First-principles data

- In4GaAl3P8 in Pm, B substituting for Al (site 3 of 3), 1 in 6: LDA theoretical maximum gap around the Fermi energy 0.571 eV, theoretical energy gap between occupied and unoccupied states 0.571 eV
- BaPbOsO6 in No. 149, neutral interstitial Ba (Ba_i), 27 atoms per supercell: GW (G0W0@r2SCAN) theoretical maximum gap around the Fermi energy 0.683 eV, theoretical energy gap between occupied and unoccupied states 0.683 eV
- Sn3Si13 in No. 6, substitutional Pb on the Sn site (PbSn) (site 2 of 3), 1/6 substitution: HSE06 theoretical maximum gap around the Fermi energy 0.381 eV, theoretical energy gap between occupied and unoccupied states 0.381 eV
- BaSrBiSbO6 in R3, Rb substituting for Ba, 1 in 4: r²SCAN theoretical maximum gap around the Fermi energy 2.368 eV, theoretical energy gap between occupied and unoccupied states 0.000 eV
- GaAl5P5As in No. 6: WC theoretical maximum gap around the Fermi energy 1.310 eV, theoretical energy gap between occupied and unoccupied states 1.310 eV
- W2Se3Te in No. 1, substitutional S on the Se site (SSe) (site 5 of 6), 1/12 substitution: rVV10 theoretical maximum gap around the Fermi energy 0.828 eV, theoretical energy gap between occupied and unoccupied states 0.828 eV
- Pb6S2Se3Te in No. 164, substitutional Sn on the Pb site (SnPb) (site 1 of 3), 1/24 substitution: LC-ωPBE (remark: doubtful: the cells may differ in a second way, such as a distortion that only some of them made, so their differences needn't come from the stated change) theoretical maximum gap around the Fermi energy 4.711 eV, theoretical energy gap between occupied and unoccupied states 4.711 eV
- Cu3Ga3Se2Te4 in No. 5, substitutional Ni on the Cu site (NiCu) (site 3 of 3), 8.33% Ni-doped: revPBE0 (remark: doubtful: differences from other cells or methods may come from unequal k-meshes, smearings or other settings) theoretical maximum gap around the Fermi energy 1.919 eV, theoretical energy gap between occupied and unoccupied states 1.919 eV
- Y3Sc2InN6 in No. 12: r²SCAN theoretical maximum gap around the Fermi energy 1.076 eV, theoretical energy gap between occupied and unoccupied states 1.076 eV
- GdSF in P4/nmm, neutral F vacancy, 24-atom cell: HSE06 (remark: doubtful: the run may have ended in a false, metastable or unconverged electronic or spin state) theoretical maximum gap around the Fermi energy 1.482 eV, theoretical energy gap between occupied and unoccupied states 0.000 eV, total spin moment per cell 55.75 Bohr magnetons; vs lab value: undoped GdSF (P4/nmm): band gap 2.53 eV (optical absorption edge)
- MgCd2Zn4S7 in Cm, As substituting for S (site 6 of 7), 1 in 14: AK13 theoretical maximum gap around the Fermi energy 2.673 eV, theoretical energy gap between occupied and unoccupied states 0.000 eV
- Sc3Al3WO12 in No. 146, neutral interstitial O (O_i), 38 atoms per supercell: HSE06 theoretical maximum gap around the Fermi energy 1.982 eV, theoretical energy gap between occupied and unoccupied states 0.227 eV, total spin moment per cell 2 Bohr magnetons, maximum local spin moment 0.760 Bohr magnetons
- Cd6STe5 in No. 21: HSE06 theoretical maximum gap around the Fermi energy 1.503 eV, theoretical energy gap between occupied and unoccupied states 1.503 eV
- Ga2Al3AsSb4 in P1, Pb substituting for Al (site 2 of 3), 1 in 12: HSE06 theoretical maximum gap around the Fermi energy 0.801 eV, theoretical energy gap between occupied and unoccupied states 0.000 eV
- ScSbO4 in C2/c, N substituting for O (next to 2 Sb and 1 Sc), 1 in 16: r2SCAN+rVV10 theoretical maximum gap around the Fermi energy 1.581 eV, theoretical energy gap between occupied and unoccupied states 1.581 eV
- Na3Sr3La3OF17 in No. 1: MS1 theoretical maximum gap around the Fermi energy 3.897 eV, theoretical energy gap between occupied and unoccupied states 2.266 eV
- cubic perovskite thallium manganese chloride in No. 221, substitutional Fe on the Mn site (FeMn), 1/6 substitution: HISS (remark: doubtful) theoretical maximum gap around the Fermi energy 5.090 eV
- SiC2N4 in No. 224: mBJ theoretical maximum gap around the Fermi energy 5.877 eV, theoretical energy gap between occupied and unoccupied states 5.877 eV
- Hg6SeTe5 in No. 3, neutral Se antisite on the Te site (SeTe) (site 2 of 3), 24 atoms per supercell: HSE06 theoretical maximum gap around the Fermi energy 1.422 eV, theoretical energy gap between occupied and unoccupied states 1.422 eV
- Ga2MnWO8 in No. 65, neutral vacancy on the O sublattice (VO) (next to 2 Ga and 1 W), 24 atoms per supercell: r²SCAN theoretical maximum gap around the Fermi energy 0.741 eV, theoretical energy gap between occupied and unoccupied states 0.000 eV
- Cs2SiS3 in No. 12, neutral S antisite on the Si site (SSi), 36 atoms per supercell: HSE06 theoretical maximum gap around the Fermi energy 2.145 eV, theoretical energy gap between occupied and unoccupied states 1.423 eV
- BaRhSbO6 in No. 149, substitutional Pd on the Rh site (PdRh), 1/6 substitution: r²SCAN theoretical maximum gap around the Fermi energy 0.204 eV, theoretical energy gap between occupied and unoccupied states 0.000 eV
- YAgS2 in No. 113, neutral vacancy on the S sublattice (VS), 32 atoms per supercell: DD-PBE0 theoretical maximum gap around the Fermi energy 2.445 eV, theoretical energy gap between occupied and unoccupied states 2.445 eV
- Pb3Zn2S5 in No. 8, neutral S antisite on the Pb site (SPb) (site 3 of 3), 30 atoms per supercell: HSE06 theoretical maximum gap around the Fermi energy 1.503 eV, theoretical energy gap between occupied and unoccupied states 1.503 eV
- ZrTi2Se6, neutral vacancy on the Ti sublattice (VTi) in a sheet, 27 atoms per supercell: HISS theoretical maximum gap around the Fermi energy 1.691 eV, theoretical energy gap between occupied and unoccupied states 1.691 eV
- InGaAlN3 in Cc, Hg substituting for In, 1 in 6: HSEsol theoretical maximum gap around the Fermi energy 1.561 eV, total spin moment per cell 1 Bohr magnetons, maximum local spin moment 0.528 Bohr magnetons
- Cd5HgS3Se3 in No. 156: HSE06 theoretical maximum gap around the Fermi energy 1.052 eV, theoretical energy gap between occupied and unoccupied states 1.052 eV
- CsRb3Cu2P2 in No. 6: LDA theoretical maximum gap around the Fermi energy 0.785 eV, theoretical energy gap between occupied and unoccupied states 0.785 eV
- MgMnCr4Se8 in No. 119: r2SCAN+rVV10 theoretical maximum gap around the Fermi energy 0.844 eV, theoretical energy gap between occupied and unoccupied states 0.844 eV
- magnesium metasilicate post-perovskite, substitutional Se on the Mg site (SeMg), 8.33% Se-doped: HISS theoretical maximum gap around the Fermi energy 3.860 eV, theoretical energy gap between occupied and unoccupied states 3.542 eV; vs lab value: undoped MgSiO3 (enstatite, Pbca): band gap 8.8 eV (300 K, normal-incidence specular reflectance)
- orthorhombic iron disilicide, substitutional Ti on the Fe site (TiFe) (site 2 of 2), 1/8 substitution: HISS+SOC theoretical maximum gap around the Fermi energy 0.453 eV, theoretical energy gap between occupied and unoccupied states 0.453 eV; vs lab value: undoped FeSi2 (beta (orthorhombic), Cmce): band gap 0.81 eV (single crystal, 70 K, optical transmission)
- two-layer pseudowollastonite (calcium metasilicate) in No. 15, substitutional Ag on the Ca site (AgCa) (site 2 of 2), 1/6 substitution: r2SCAN0 (remark: doubtful) theoretical maximum gap around the Fermi energy 3.630 eV